First-principles data

Compound & Space group & Case & measured & Theory & Result \\
\hline
SrZrZn₄Sb₄ & P2/m & biaxially strained by +3% in the (001) plane & - & PET-OMat-S (machine-learned potential) & V/N 26.0 Å^3/atom \\
ordered Ga₀.₅Al₀.₅As & P3m1 & - & - & r2SCAN+D4 & θ_D from elastic constants 369.4 K \\
In₄Al₂N₅P & Cm & biaxially strained by +3.6% in the (001) plane & - & r2SCAN+rVV10 & density of states within about 0.4 eV of the Fermi energy 0.047 states/eV per atom \\
InGa₃Se₂S₂ & P3m1 & biaxially strained by -1.5% in the (0001) plane & - & PBE0 & theoretical band gap E_g 2.75 eV \\
Li₂Pb₂Mg₂O₅ & P-3m1 & - & - & GGA-PBE & heat of formation -1.71 eV/atom \\
SiO₂ (silica) & Pna2₁ & +1.5% [100]/[010] shear strain & unstrained SiO2 (P3221): optical gap = 9.65 eV (low-loss EELS onset) & GGA-PBEsol & theoretical band gap E_g 5.76 eV \\
RuIn₃ & P4₂/mnm & -1.5% [001] uniaxial strain & - & GLLB-SC & theoretical band gap E_g 0.40 eV \\
cubic rubidium hexabromostannate & - & under an applied pressure of 2 GPa & - & LAK & V/N 31.4 Å^3/atom \\